DFT results

Q: What does HSE06+D3(BJ) give for kawazulite (Bi$_{2}$Te$_{2}$Se) (uniaxial strain ∥ [1-100]: +3%, transverse dimensions constant)?
A: The calculated band gap is 0.31 eV.
In experiments on unstrained Bi2Te2Se (kawazulite, rhombohedral tetradymite-type, R-3m), the band gap is 0.3 eV (single crystal, 295 K, infrared reflectance with Kramers-Kronig analysis).

Task: estimate the GGA-PBEsol result for Mg$_{3}$BeTe$_{4}$ (No. 215) (remark: without LO-TO splitting).
Answer: highest Γ-point phonon frequency 408 1/cm

Task: estimate the r2SCAN+D3(BJ) result for ScBi$_{2}$SbSe$_{2}$Te$_{4}$ (No. 6).
Answer: mean Sb–neighbor distance (6 nearest neighbors) 3.107 Å and mean Bi–neighbor distance (6 nearest neighbors) 3.048 Å

Task: estimate the r2SCAN+D3(BJ) result for BiNO$_{2}$F$_{6}$ (No. 65) (remark: doubtful).
Answer: reciprocal of the direction-averaged inverse hole effective mass 4.066 m₀

Q: What does DFT-LDA give for HfAuCuAl (No. 216)?
A: The E$_{form}$ is -0.45 eV per atom.

Task: estimate the DFT-LDA result for In6N2P2SbAs (P1).
Answer: N(E) within ~0.4 eV of E$_{F}$ 0.091 states/eV per atom

Q: What does PET-OMAD-S (machine-learned potential) give for α-rhombohedral B?
A: The bulk modulus K is 195 GPa.
As measured, B (phase not stated) has a bulk modulus of 178 GPa (isothermal).

Q: What does GGA-PBEsol give for Zr$_{2}$Cu$_{4}$ZnAl (No. 164)?
A: The E$_{form}$ is -0.31 eV per atom.

Task: estimate the PET-OMAD-S (machine-learned potential) result for MgIn$_{2}$Se$_{4}$ (No. 111).
Answer: E$_{form}$ -0.71 eV per atom

Q: What does optB86b-vdW give for La$_{2}$YCu$_{3}$O$_{6}$ (No. 12) (remark: doubtful: it includes the strain energy of another functional's geometry)?
A: The E$_{form}$ is -2.50 eV per atom.

Task: estimate the GGA-PBEsol result for LaPtSbO$_{6}$ (No. 149) (+1.6% (0001) biaxial strain, out-of-plane dimension fixed).
Answer: lowest zone-center optical phonon frequency (negative if imaginary) 112.0 1/cm, average high-frequency dielectric constant 5.072, directionally averaged long-wavelength refractive index 2.252 and n$_{e}$ − n$_{o}$ -0.271

Q: What does GGA-PBEsol give for NbMo (No. 74)?
A: The N(E) within ~0.2 eV of E$_{F}$ is 0.592 states/eV per atom, the mean magnitude of the group velocity on the Fermi surface is 6.902 10⁵ m/s, the G$_{VRH}$ is 86.66 GPa, the E$_{VRH}$ is 231.1 GPa, the polarization-averaged intraband plasma energy is 7.555 eV and the mean ρ$_{0}$ × λ over crystal directions is 7.094 10⁻¹⁶ Ω m².

Q: What does HSE give for PbHg4S5 (Imm2)?
A: The calculated band gap is 1.37 eV.

Task: estimate the GGA-PBEsol result for BeMg$_{2}$Zn$_{2}$Te$_{5}$ (No. 160).
Answer: bulk modulus K 45 GPa

Task: estimate the OFR2 result for Ti2PtNiAl2 (P-6m2).
Answer: E$_{form}$ -0.70 eV per atom

Task: estimate the GGA-PBEsol result for In$_{4}$NP$_{2}$As (No. 25).
Answer: calculated band gap 0.00 eV

Task: estimate the TASK result for Li2ThGeSeS3 (Pm).
Answer: electron effective mass m* 0.76 m₀

Q: What does r2SCAN+SOC give for CaPdAgZn (R3m)?
A: The volume per atom is 20.7 Å³/atom.

Q: What does PET-OMAD-S (machine-learned potential) give for Cu$_{2}$InAlTe$_{2}$Se$_{2}$ (No. 1)?
A: The G$_{VRH}$ is 21.90 GPa, the E$_{VRH}$ is 58.29 GPa, the Hill-averaged Poisson ratio is 0.331, the isotropic aggregate V$_{P}$ is 3.936 km/s, the speed of sound (shear waves, polycrystal) is 1.980 km/s and the Debye temperature from elastic constants is 225.1 K.

Q: What does HSE give for L12 NbRh$_{3}$ ((111) plane strained biaxially by -2%)?
A: The N(E) within ~0.2 eV of E$_{F}$ is 0.350 states/eV per atom, the mean magnitude of the group velocity on the Fermi surface is 7.129 10⁵ m/s, the E$_{strain}$ is 24.55 meV/atom and the average in-plane stress (tensile positive) is -14.38 GPa.

Task: estimate the WC result for SO$_{2}$ (No. 1) (under an applied pressure of 0.5 GPa).
Answer: calculated smallest direct gap 3.253 eV

Q: What does MS-B86bl give for cubic perovskite CaFeO$_{3}$ (No. 221)?
A: The N(E) within ~0.2 eV of E$_{F}$ is 0.203 states/eV per atom, the spin polarization near E$_{F}$ is -27.31 % and the maximum local spin moment is 3.019 μ_B.
Experimentally, CaFeO3 (Pnma) has an ordered moment of 3.5 μB (for Fe, the larger of two Fe moments, in a spiral model, at 15 K, by neutron diffraction, on a powder).

Task: estimate the r²SCAN result for Pd$_{2}$PtAu (No. 123) (remark: without LO-TO splitting).
Answer: highest Γ-point phonon frequency 192 1/cm

Task: estimate the HSE result for BaZnGe$_{3}$ (No. 107).
Answer: E$_{form}$ -0.32 eV per atom

Task: estimate the r²SCAN result for Pb$_{5}$Se$_{3}$Te$_{2}$ (No. 71) (under an applied pressure of 2 GPa).
Answer: calculated band gap 0.52 eV

Q: What does r2SCAN-L give for HfSn3S3Se5 (P3m1) (remark: doubtful: it includes the strain energy of another functional's geometry)?
A: The E$_{form}$ is -0.73 eV per atom.

Q: What does HSE give for LaGd3Y4Bi4 (C2/m)?
A: The calculated band gap is 0.00 eV.

Q: What does PET-OMAD-S (machine-learned potential) give for MgGeN2 (R-3m) (-1.5% biaxial strain in the (10-10) plane)?
A: The volume per atom is 9.2 Å³/atom.

Task: estimate the optB88-vdW result for NaAgAsCl$_{6}$ (No. 5).
Answer: E$_{form}$ -1.00 eV per atom

Task: estimate the GGA-PBEsol result for VMo$_{4}$ (No. 166).
Answer: resistivity ρ at 300 K 5.2 micro-ohm cm

Task: estimate the PET-MAD-S 1.6 (machine-learned potential) result for Co$_{3}$Si (No. 194) (-1.2% [0001] uniaxial strain).
Answer: lowest zone-center optical phonon frequency (negative if imaginary) 70.35 1/cm

Q: What does r2SCANh+SOC give for Na$_{3}$AsS$_{4}$ (No. 31) (cell parameters taken from Ag$_{3}$AsS$_{4}$)?
A: The calculated smallest direct gap is 2.888 eV.